ZrTeHBr (R3m) by HSE06+D3(BJ) => mean atomic volume 19.6 Å3/atom
rhombohedral B2LuO6Sc (R-3), -0.5% uniaxial deformation along [0001] by HSE06 => calculated band gap 6.60 eV
trigonal GeMg2O4 (P-3m1) by r2SCAN => hole conductivity effective mass (directional harmonic mean) 8.736 m₀, ω_max(Γ) of the simulation cell 802.4 cm-1
tetragonal Al4Ru5Ta (P4/mmm) by revTPSS => formation energy -0.64 eV/atom
SnPb3S3Se (Pmmm) by HISS+SOC (remark: doubtful: the cell and its end members may not have kept one structure) => alloy formation enthalpy from the Pmmm parent compounds Pb4S3Se and Sn4S3Se 2.803 meV per atom
NbO-type NW, -2% (001) biaxial strain by OFR2 => density of states within about 0.2 eV of the Fermi energy 0.278 states/eV per atom, strain energy per atom 28.89 meV per atom, average in-plane normal stress (+ tensile, − compressive) -20.81 GPa
rhombohedral AsCu3SSe3 (R3m) by PBEsol => K_0 75 GPa
orthorhombic Ga2PSb (Pmc21), with the lattice vectors of Al2PSb by PBEsol (remark: doubtful: the gap is so narrow that the bands may be crossed or inverted) => calculated smallest direct gap 0.096 eV
trigonal Al2BaO9Sr2Zr (P-3m1), -1% (0001) biaxial strain by PBEsol (remark: without LO-TO splitting) => highest-frequency Γ mode without LO–TO splitting 781 cm-1
AlBAs2 (R3m), -2% uniaxial strain along [1-100] by r2SCAN => mean atomic volume 18.1 Å3/atom
tetragonal PbSr3Te4 (P4/mmm) by PBEsol => mean atomic volume 35.5 Å3/atom
monoclinic BrHINa (Pm) by PBEsol (remark: without LO-TO splitting) => highest-frequency Γ mode without LO–TO splitting 1509 cm-1
delafossite ScCuO2 (R-3m), -1.2% uniaxial strain along [0001] by sX-LDA => calculated smallest direct gap 4.162 eV; vs lab value: unstrained ScCuO2 (3-layer polytype, R-3m): optical gap 3.88 eV (powder, UV-vis absorption spectra)
monoclinic Li2Sn3Ti6Zn (C2/m) by PET-OMat-S (machine-learned potential) => transverse wave speed c_T in a polycrystalline solid 2.941 km/s, Debye temperature Θ_D from the average sound velocity 375.9 K
rhombohedral NiSi2Sr (R3m) by PBEsol => density of states within about 0.2 eV of the Fermi energy 0.383 states/eV per atom, mean carrier speed at the Fermi energy 4.296 10⁵ m/s, polycrystalline shear modulus in the Voigt-Reuss-Hill approximation 44.25 GPa, polycrystalline Young's modulus (Hill) 113.1 GPa, second-order elastic constant C11 175.1 GPa, second-order elastic constant C12 80.04 GPa
enargite-type Cu3PS4, -0.8% (001) biaxial strain by B3PW91 => calculated band gap 2.66 eV
cubic INaO6Sr2 (Fm-3m) by MACE-MPA-0 (machine-learned potential) => formation energy -1.95 eV/atom
Sr2IrPtIn4 (Amm2), on the lattice of Sr2CoIrIn4 by LDA => density of states within about 0.2 eV of the Fermi energy 0.500 states/eV per atom
MgScCu2 (P63/mmc) by HISS => calculated band gap 0.00 eV
BC8 Si, P = 8 GPa by r²SCAN0 => mean atomic volume 16.8 Å3/atom; vs lab value: Si (Ia-3) at ambient pressure: volume 18.26 Å³/atom (diffraction)
ilmenite-type GeMgO3 by HSE06 => mean atomic volume 9.7 Å3/atom; vs lab value: volume 9.67 Å³/atom (diffraction)
tetragonal COZr2 (P4mm) by vdW-DF-cx => calculated band gap 0.00 eV
monoclinic Ag2Au7Cu (C2) by EAM (force field) => transverse wave speed c_T in a polycrystalline solid 1.413 km/s, Debye temperature Θ_D from the average sound velocity 187.3 K
cubic Pt3Rh (Pm-3m), P = 4 GPa by HSE12s+SOC => density of states within about 0.2 eV of the Fermi energy 1.226 states/eV per atom, mean carrier speed at the Fermi energy 3.152 10⁵ m/s
monoclinic Ga2In2STe5 (Cm) by r²SCAN+D3(BJ) => formation energy -0.42 eV/atom
tetragonal CaCu2In (P4/mmm) by PBEsol => Debye temperature Θ_D from the average sound velocity 262.0 K
Ca3SeSi3 (Cmmm) by r2SCAN => ω_max(Γ) of the simulation cell 644.1 cm-1
tetragonal AuGeYZn2 (I4mm) by PET-OMat-S (machine-learned potential) => polycrystalline shear modulus in the Voigt-Reuss-Hill approximation 37.77 GPa, polycrystalline Young's modulus (Hill) 98.71 GPa, second-order elastic constant C11 125.0 GPa, second-order elastic constant C12 64.28 GPa, second-order elastic constant C13 59.51 GPa, second-order elastic constant C33 150.9 GPa
TaCr2 (Fd-3m), +1.5% biaxial strain in the (111) plane by HSE06 => calculated band gap 0.00 eV
monoclinic AuGeTe4 (C2/m) by r2SCAN => min. optical phonon freq. at Γ (imag. as negative) -52.42 cm-1
monoclinic Ba2In2P4Sr (C2/m) by PBEsol => effective mass of electrons 0.28 m₀
PbO (P63mc) by vdW-DF2 => min. optical phonon freq. at Γ (imag. as negative) 13.71 cm-1